Simulation summary

| formula | space group | system | method | remark | result | lab value |
|---|---|---|---|---|---|---|
| hexagonal Zr-Al compound ZrAl₂ | P6/mmm | -4.5% uniaxial strain along [1-100] | HSEsol | - | computed band gap 0.0 eV | unstrained ZrAl2 (P63/mmc): band gap = 0 eV (a metal, no gap) |
| layered antiperovskite Br₃Li₇O₂ | - | - | WC | - | volume 14 Å³ per atom | volume = 14.66 Å³/atom (diffraction) |
| tetragonal ordered KLiSe₀.₅Te₀.₅ | P4mm | - | LDA | - | formation energy -1.2 eV per atom | - |
| CsKPdH2 | R3m | - | AM05 | - | volume 29 Å³ per atom | - |
| SiSn | P63mc | -1% biaxial strain in the (0001) plane | HSE06 | - | volume 27 Å³ per atom | - |
| orthorhombic ordered ZnSe₀.₄S₀.₄Te₀.₂ | Imm2 | - | r2SCAN | - | longitudinal speed of sound in a polycrystal 4.630 km/s; transverse speed of sound in a polycrystal 2.489 km/s; elastic Debye temperature 293.3 K | - |
| trigonal FK₂O₂Rh | P3̄m1 | - | PBEsol | - | static dielectric constant 8 | - |
| MgIrPtZn | F-43m | - | MACE-MPA-0 (machine-learned potential) | - | longitudinal speed of sound in a polycrystal 4.177 km/s; transverse speed of sound in a polycrystal 2.014 km/s; elastic Debye temperature 275.2 K | - |
| orthorhombic tungsten molybdenum silicide W₂MoSi | Ama2 | - | r2SCAN | - | computed band gap 0.0 eV | - |
| trigonal strontium calcium fluoride SrCa₂F₆ | P3̄1m | - | PBEsol | without LO-TO splitting | highest zone-center phonon frequency 388 cm⁻¹ | - |
| rhombohedral Cl₂HfTe | R3m | - | PBEsol | - | elastic Debye temperature 227.8 K | - |
| Mg2ScTaO6 | R3 | +1.5% biaxial strain in the (0001) plane | r2SCAN | - | energy relative to the unstrained cell 5.527 meV/atom; mean in-plane stress, positive in tension 5.295 GPa | - |
| monoclinic In₃PS₃ | Cm | on the lattice of In3AsS3 | PET-OMAD-S (machine-learned potential) | - | lowest optical phonon at the zone centre (negative if imaginary) 26.34 cm⁻¹ | - |
| orthorhombic As₅Ga₄In₂P | Pmm2 | -2.4% uniaxial strain along [001] | PBEsol | - | energy relative to the unstrained cell 2.898 meV/atom; uniaxial stress, positive in tension -1.574 GPa | - |
| L10 AuCu | P4/mmm | -0.8% uniaxial strain along [001] | revTPSS | - | volume 14 Å³ per atom | unstrained AuCu (P4/mmm): volume = 14.39 Å³/atom (diffraction) |
| trigonal calcium zinc oxide Ca₃Zn₅O₈ | P3m1 | - | PBEsol | - | volume 14 Å³ per atom | - |
| hexagonal BHfSTi | P6₃mc | - | HSE06 | - | formation energy -1.2 eV per atom | - |
| rhombohedral ordered Cd₀.₄Zn₀.₆S₀.₄Te₀.₆ | R3m | at 0.5 GPa | r2SCAN | - | volume 27 Å³ per atom | - |
| ScAsS3 | R3c | - | r2SCAN | - | formation energy -1.1 eV per atom | - |
| hexagonal ordered BaAg₄Zn₀.₅Hg₀.₅ | P6̄m2 | - | r2SCAN | - | volume 23 Å³ per atom | - |
| tetragonal ordered In₀.₅Ga₀.₅As₀.₅P₀.₅ | P4̄m2 | -0.75% uniaxial strain along [001] | GFN1-xTB (tight binding) | - | lowest optical phonon at the zone centre (negative if imaginary) 31.11 cm⁻¹ | - |
| tetragonal Bi₂BrO₄Sc | P4/mmm | - | PET-MAD-S 1.6 (machine-learned potential) | - | elastic constant C44 25.31 GPa; Poisson's ratio (Hill average) 0.270; longitudinal speed of sound in a polycrystal 4.223 km/s; transverse speed of sound in a polycrystal 2.372 km/s; elastic Debye temperature 309.3 K | - |
| tetragonal Y-Zr-Pt-Rh compound YZr₂Pt₂Rh | I4mm | - | HSE06 | - | formation energy -1.1 eV per atom | - |
| Na2CuAs | Cmcm | -2% uniaxial strain along [001] | HSE06 | - | computed band gap 1.3 eV | - |